Compound & Space group & Case & Theory & Remark & Result & experimental value \\
\hline
Ba2AlIn3O8 & P3 & - & DFT-PBEsol & - & hole mass (harmonic mean over directions) 0.894 m_e; highest zone-centre vibration of the computed cell 894.0 cm⁻¹ & - \\
LuIr & P63/mmc & -1.2% uniaxial strain along [0001] & MACE-MPA-0 (machine-learned potential) & doubtful: it relaxed to a cell whose proportions differ from the given one's by over 8% & energy relative to the unstrained cell 1.165 meV/atom; uniaxial stress, positive in tension -1.444 GPa & - \\
tetragonal AsGaO2S & P4mm, no. 99 & - & rVV10 & - & hole mass (harmonic mean over directions) 0.583 m_e & - \\
SnZnTe2 & P3m1 & - & DFT (LDA) & - & lowest optical phonon at the zone centre (negative if imaginary) 14.16 cm⁻¹ & - \\
monoclinic LiNb3O8 & C2/c, no. 15 & - & r²SCAN+D3(BJ) & - & mean electron mass 1.53 m_e & - \\
monoclinic CaV2O6 & C2/m, no. 12 & -0.5% uniaxial strain along [001] & DFT-PBEsol & - & static permittivity 11.3 & unstrained CaV2O6 (monoclinic, C2/m): static permittivity 10.2 (ceramic, microwave frequency, 95.5% dense) \\
rhombohedral Au2GaSb & R3m, no. 160 & - & DFT (r2SCAN) & - & resistivity times mean free path, ρλ (in the basal plane) 10.45 10⁻¹⁶ Ω m²; resistivity times mean free path, ρλ (along c) 11.97 10⁻¹⁶ Ω m² & - \\
27R-SiC & - & - & MACE-MPA-0 (machine-learned potential) & without LO-TO splitting & top optical phonon 872 cm-1 & SiC (3-layer polytype, F-43m): highest zone-centre phonon 795 cm⁻¹ (Raman) \\
rhombohedral PdAgN2 & R-3m, no. 166 & - & MACE-MPA-0 (machine-learned potential) & - & shear modulus (Hill average) 42.63 GPa; Young's modulus (Hill average) 115.7 GPa; elastic constant C11 169.4 GPa; elastic constant C12 81.85 GPa; elastic constant C13 118.7 GPa; elastic constant C33 317.8 GPa & - \\
trigonal ScGa2AlN4 & P3m1, no. 156 & - & DFT-PBEsol & - & bulk modulus 176 GPa & - \\
tetragonal Ga4AlP5 & I-4, no. 82 & - & HISS & - & volume 20.1 Å³/atom & - \\
monoclinic PbNbP2O8 & C2/m, no. 12 & - & DFT-PBEsol & - & volume 13.8 Å³/atom & - \\
trigonal In2AlN3 & P-3m1, no. 164 & at 3 GPa & PET-OMat-S (machine-learned potential) & - & mean lattice thermal conductivity at 300 K 6.352 W/(m K); lattice thermal conductivity across the c axis at 300 K 6.115 W/(m K); lattice thermal conductivity along the c axis at 300 K 6.825 W/(m K); mean lattice thermal conductivity at 300 K with a single isotope of each element 6.355 W/(m K) & - \\
tetragonal In2Al3P5 & I-4m2, no. 119 & at 2 GPa & GFN1-xTB (tight binding) & without LO-TO splitting & top optical phonon 401 cm-1 & - \\
orthorhombic MoPt2 & Immm, no. 71 & -3% uniaxial strain along [010], other dimensions held & hybrid DFT (HSE06) & - & calculated band gap 0.00 eV & - \\
orthorhombic CsLu2F7 & Cmmm, no. 65 & - & DFT-PBEsol & doubtful: two programs disagree under PBEsol & hole mass (harmonic mean over directions) 3.463 m_e & - \\
rhombohedral SrCu2Zn & R-3m, no. 166 & - & SevenNet-l3i5 (machine-learned potential) & - & volume 21.2 Å³/atom & - \\
monoclinic Co3Pt6CuNi2 & C2/m, no. 12 & - & DFT (r2SCAN) & - & net moment 0.73 μB/atom & - \\
trigonal Co2SnGe2 & P-3m1, no. 164 & - & DFT (LDA) & - & calculated band gap 0.00 eV & - \\
tetragonal CuAlSnS4 & I-4, no. 82 & - & DFT-PBEsol & doubtful & static permittivity 10.3 & - \\
tetragonal Li5PS & P4/mmm, no. 123 & +1.6% uniaxial strain along [001], other dimensions held & rev-vdW-DF2 & - & calculated smallest direct gap 2.110 eV & - \\
trigonal RbAg3Se2 & P-3m1, no. 164 & - & DFT (r2SCAN) & without LO-TO splitting & top optical phonon 265 cm-1 & - \\
monoclinic MgPbS2 & C2/m, no. 12 & - & DFT-PBEsol & without LO-TO splitting & top optical phonon 267 cm-1 & - \\
orthorhombic InGa3Al2N6 & C222, no. 21 & - & DFT-PBEsol & - & energy of formation -0.74 eV/atom & - \\